According to r2SCAN meta-GGA, K2PdH3Cl (space group Amm2) has a mean atomic volume of 19 Å3/atom.
According to PET-OMat-S (machine-learned potential), SnPb5SeTe5 (space group Pm) has a mean atomic volume of 34 Å3/atom.
At the r2SCAN+rVV10 level, lithium zinc orthogermanate (space group Pmn2_1) shows a mean atomic volume of 11 Å3/atom.
At the PET-OMat-S (machine-learned potential) level, Y4Co2NiGa (space group Pmm2) shows a mean atomic volume of 21 Å3/atom.
According to rVV10, InS2 (space group C2/m) has a mean atomic volume of 24 Å3/atom.
According to DFT (PBEsol), ordered In0.8Al0.1Ga0.1P0.4Sb0.6 (space group C2) (remark: doubtful: it relaxed to a cell whose proportions differ from the given one's by over 8%) has a mean atomic volume of 30 Å3/atom.
At the DFT (PBEsol) level, perovskite yttrium orthoscandate shows a mean atomic volume of 12 Å3/atom.
At the r2SCAN meta-GGA level, the La-Y-Mg compound LaYMg6 (space group P4/mmm) shows a mean atomic volume of 25 Å3/atom.
According to r2SCAN meta-GGA, Sr4CaBi2O2 (strontium calcium bismuth oxide) (space group P4/mmm) has a mean atomic volume of 28 Å3/atom.
According to MACE-MPA-0 (machine-learned potential), BaZnAlSi2 (barium zinc aluminum silicide) (space group I-4m2) (remark: doubtful: it relaxed to a cell whose proportions differ from the given one's by over 8%) has a mean atomic volume of 22 Å3/atom.
At the DFT (PBEsol) level, Ga5P2As3 (space group Imm2) shows a mean atomic volume of 22 Å3/atom.
According to SevenNet-0 (machine-learned potential), Y2Sc2Cu4O4Te3Se (space group I4mm) has a mean atomic volume of 18 Å3/atom.
According to HSE06 hybrid DFT, La4Y2C3Se3 (space group C2/m) has a mean atomic volume of 23 Å3/atom.
At the DFT (PBEsol) level, Ca3MgAg2 (space group P4/mmm) shows a mean atomic volume of 26 Å3/atom.
At the SevenNet-l3i5 (machine-learned potential) level, HfTi2CrC4 (hafnium titanium chromium carbide) (space group C2/m) shows a mean atomic volume of 10 Å3/atom.
In the lab, SiO2 (P1) shows a volume of 14.74 Å³/atom (diffraction). At the WC level, silicon(IV) oxide (space group P1) shows a mean atomic volume of 17 Å3/atom.
At the r2SCAN meta-GGA level, GaSc2Al2N5 (space group C2/m) shows a mean atomic volume of 10 Å3/atom.
At the r2SCAN meta-GGA level, 2H-AuAlO2 (space group P63/mmc) shows a mean atomic volume of 11 Å3/atom.
According to DFT (PBEsol), Cd2ZnHg3S5Te (space group P1) has a mean atomic volume of 25 Å3/atom.
According to r2SCAN meta-GGA, TiV7O16 (titanium vanadium oxide) (space group P1) has a mean atomic volume of 10 Å3/atom.
According to DFT (PBEsol), Sr2InAu3Sn4 (space group P-4m2) has a mean atomic volume of 25 Å3/atom.
At the r2SCAN meta-GGA level, Fe4AsPO11 (space group P1) (remark: not the ground state) shows a mean atomic volume of 11 Å3/atom.
When YCuW2O8 (P1) is measured, the volume is 12.59 Å³/atom (diffraction). At the vdW-DF-cx level, YCuW2O8 (space group P-1) shows a mean atomic volume of 13 Å3/atom.
In experiments on Pt3Pb (Pm-3m), the volume is 16.71 Å³/atom (diffraction). At the DFT (PBEsol) level, L12 Pt3Pb (space group Pm-3m) shows a mean atomic volume of 17 Å3/atom.